Calculated properties

TiC (titanium carbide) (Immm, orthorhombic) / PET-OMAD-S (machine-learned potential) / atomic volume: 9.9 Å³/atom [lab value: TiC (Fm-3m): volume 10.13 Å³/atom (diffraction)]
AlGa5As6 (P31m) / PET-OMAD-S (machine-learned potential) / atomic volume: 22.8 Å³/atom